Computed values

According to r2SCAN+D3, hcp Cd in P63/mmc has a lattice parameter along the a axis of 2.948 angstrom and a unit-cell parameter c of 5.666 angstrom. Measurements on it find a = 2.979, c = 5.617 Å (293 K). At the r²SCAN level, tetragonal Mn2B in I4/mcm shows a formation enthalpy of -0.27 eV atom⁻¹. Measurements on it find a formation enthalpy of -91.6 kJ/mol (tetragonal, 298 K). According to AM05, Ni2SiO4 spinel has a C33 of 347 GPa, a C44 of 83.0 GPa and a C66 of 83.0 GPa. In experiments on it, the C44 is 106 GPa (single crystal, 293 K, Brillouin spectroscopy). At the BLYP level, FeTe2O5Br in P21/c (remark: it relaxed far from the starting structure; in its own antiferromagnetic order) shows a total magnetic moment per atom of 0.00 Bohr magnetons per atom. According to vdW-DF2, HfRh3 in Pm-3m has a lattice parameter along the a axis of 4.046 angstrom. In the lab, it shows a = 3.916 Å (Cu3Au type). According to HSE06+D3, spinel ZnCr2S4 in Fd-3m (remark: D3 may have made this false) has a spin magnetic moment μ_S on the chromium atom of 2.83 Bohr magnetons. According to B3LYP, tetragonal LaOCl has a calculated bandgap energy of 6.17 eV. At the GGA-PBEsol level, Dy-211 (BaDy2CuO5) (remark: of the electrons alone, at long wavelengths) shows an optical refractive index of 2.68 and a birefringence of 0.653.